Simulation summary

DFT (PBEsol) run on CuAgIn₄Sn₄ in Amm2, No. 38 finished: calculated band gap = 0.0 eV
rVV10 run on SnPtS2Te2 in P2/m (remark: doubtful: it relaxed to a cell whose proportions differ from the given one's by over 8%) finished: density of states within about 0.4 eV of the Fermi level = 0.297 states/eV per atom
DFT (PBEsol) run on Ca₄MgSe₅ in R3̄m, No. 166 (remark: without LO-TO splitting) finished: highest zone-center phonon frequency = 284 cm-1
HISS run on wurtzite zinc(II) sulfide in P6₃mc, No. 186, [11̄00]–[0001] shear strain: +2.25% (remark: without LO-TO splitting) finished: highest zone-center phonon frequency = 348 cm-1; vs experiment: unstrained ZnS (F-43m): highest zone-centre phonon = 276.9 cm⁻¹ (inelastic neutron scattering at room temperature)
r2SCAN meta-GGA run on ZrCoBi in F-43m, -2% uniaxial strain along [110] finished: lowest optical phonon at the zone centre (negative if imaginary) = 175.0 cm⁻¹, mean lattice thermal conductivity at 300 K = 18.02 W/(m K), mean lattice thermal conductivity at 300 K with a single isotope of each element = 18.41 W/(m K); vs experiment: unstrained ZrCoBi (F-43m): thermal conductivity = 9 W/(m K) (polycrystal, 295 K, less the electrons' part)
r2SCAN meta-GGA run on Cu₂InAlO₄ in C2/m, No. 12 finished: volume = 12 Å³/atom
MS2 run on half-Heusler ScPtSn finished: volume = 21 Å³/atom; vs experiment: ScPtSn (P-62c): volume = 19.13 Å³/atom (diffraction)
r2SCAN+rVV10 run on Mg₂MnI₆ in C2/m, No. 12 finished: density = 4.683 g/cm³, mean distance to the nearest neighbour = 2.911 Å, lattice constant a = 18.23 Å, lattice constant b = 4.142 Å, lattice constant c = 8.381 Å, β of the conventional cell = 104.2 °
DFT (PBEsol) run on In₂Ga₄PSb₅ in P3m1, No. 156 finished: formation energy = -0.1 eV/atom
DFT (PBEsol) run on K₂NiCl₄ in P4/mmm, No. 123 finished: bulk modulus = 15 GPa
evGW0@r2SCAN run on AgGaI₄ in I4̄, No. 82 finished: calculated band gap = 4.5 eV
DFT (PBEsol) run on GaPbIO₆ in P312, No. 149, ε_biax = +1% in the (0001) plane, all other strains zero finished: static dielectric constant = 19
HSE06 hybrid DFT run on Li2RhSb in F-43m finished: formation energy = -0.7 eV/atom
r2SCAN meta-GGA run on Zr4Nb4Al3Ga in Amm2 finished: density of states within about 0.4 eV of the Fermi level = 0.774 states/eV per atom
DFT (PBEsol) run on CsKSeF6 in P312 finished: volume = 22 Å³/atom
DFT (PBEsol) run on MgCd₄S₃Te₂ in R3m, No. 160 finished: formation energy = -0.6 eV/atom
PBEsol+SOC run on AlHI in Immm, No. 71 finished: calculated band gap = 0.5 eV
DFT (PBEsol) run on KRb₂YI₆ in R3̄, No. 148 finished: volume = 47 Å³/atom
r2SCAN meta-GGA run on BaCaSe₂ in P6₃/mmc, No. 194 finished: density = 4.500 g/cm³, mean distance to the nearest neighbour = 3.084 Å, lattice constant a = 4.385 Å, lattice constant c = 14.86 Å, mean distance from the Se site to its 6 nearest neighbours = 3.145 Å
DFT (PBEsol) run on ZnHgSeTe in Cm, No. 8 finished: formation energy = -0.3 eV/atom
DFT (PBEsol) run on IrRhPt₁₀ in I4/mmm, No. 139, at 4.5 gigapascals finished: lowest optical phonon at the zone centre (negative if imaginary) = 55.27 cm⁻¹
r2SCAN+D3(BJ) run on tetragonal LaOF in P4/nmm finished: highest zone-centre vibration of the computed cell = 541.3 cm⁻¹
HISS run on Rb₂ZrCl₂Br₄ in C2/m, No. 12, with the lattice vectors of Rb₂TiCl₂Br₄ finished: calculated smallest direct gap = 4.478 eV
DFT (PBEsol) run on YAlSbAsO8 in I-4m2 finished: formation energy = -2.0 eV/atom
r2SCAN meta-GGA run on MgMnP in P4/nmm, No. 129 (remark: without LO-TO splitting) finished: highest zone-center phonon frequency = 338 cm-1
rVV10 run on vanadium(IV) sulfide (VS₂) in R3̄m, No. 166 (remark: without LO-TO splitting) finished: highest zone-center phonon frequency = 402 cm-1; vs experiment: VS2 (P-3m1): highest zone-centre phonon = 390 cm⁻¹ (powder, 5 K, far-infrared absorption in a CsI pellet)
HISS run on Sn₄GeSi₃ in R3m, No. 160 finished: elastic constant C44 = 36.32 GPa, Poisson's ratio (Hill average) = 0.237, Vickers hardness (empirical estimate) = 5.961 GPa, longitudinal speed of sound in a polycrystal = 4.863 km/s, transverse speed of sound in a polycrystal = 2.854 km/s, elastic Debye temperature = 313.8 K
r2SCAN meta-GGA run on Pt₂Ag in P3̄m1, No. 164 finished: phonon-limited resistivity at 300 K = 9 μΩ cm
TM run on Zr₄CN₃ in Pmmm, No. 47 finished: density of states within about 0.2 eV of the Fermi level = 0.319 states/eV per atom
GAM run on WAlSe₄ in C2/m, No. 12 (remark: without LO-TO splitting) finished: highest zone-center phonon frequency = 301 cm-1
HSE06 hybrid DFT run on BaNiSi₂ in R3m, No. 160 finished: calculated band gap = 0.0 eV
r2SCAN+D3(BJ) run on Pt3TeSe5 in R3 finished: density of states within about 0.2 eV of the Fermi level = 0.204 states/eV per atom